First-principles data

γ-TiAl in P4/mmm / DFT-r2SCAN / near-Fermi-level density of states (DOS, window half-width ≈ 0.2 eV) 0.774 states/eV per atom / ⟨vF⟩ 4.170 10⁵ m/s
rocksalt carborundum / DFT-r2SCAN / cell volume per atom 8.2 Å^3/atom; vs experiment: SiC (R3m): volume = 10.33 Å³/atom (diffraction)
caesium chloride in F-43m / DFT-PBE / cell volume per atom 59.6 Å^3/atom; vs experiment: CsCl (Pm-3m): volume = 34.84 Å³/atom (diffraction)
zirconium niobium carbide ZrNb2C in P63/mmc, on the lattice of TiNb2C / DFT-PBE / near-Fermi-level density of states (DOS, window half-width ≈ 0.2 eV) 0.871 states/eV per atom
bcc elemental lithium, -2.25% biaxial strain in the (111) plane / DFT-r2SCAN / near-Fermi-level density of states (DOS, window half-width ≈ 0.2 eV) 0.438 states/eV per atom / ⟨vF⟩ 9.215 10⁵ m/s / polarization-averaged intraband plasma energy 7.033 eV / basal-plane Drude plasma energy ħω_p 7.075 eV / unscreened plasma frequency along c 6.947 eV / mean ρ0 × λ over crystal directions 9.448 10⁻¹⁶ Ω m²; vs experiment: unstrained Li (Im-3m): plasma energy = 6.4 eV (Drude fit to optical data), plasma energy = 6.4 eV (by fitting optical data)
diamond cubic elemental tin, -0.8% biaxial strain in the (110) plane / r2SCAN+SOC / near-Fermi-level density of states (DOS, window half-width ≈ 0.2 eV) 0.036 states/eV per atom
β′-ZnAu / CHGNet 0.3.0 (machine-learned potential) / cell volume per atom 16.3 Å^3/atom; vs experiment: volume = 15.58 Å³/atom (diffraction)
Cu3Al in Pm-3n, on the lattice of Mo3Al / DFT-PBEsol (remark: doubtful) / near-Fermi-level density of states (DOS, window half-width ≈ 0.2 eV) 0.294 states/eV per atom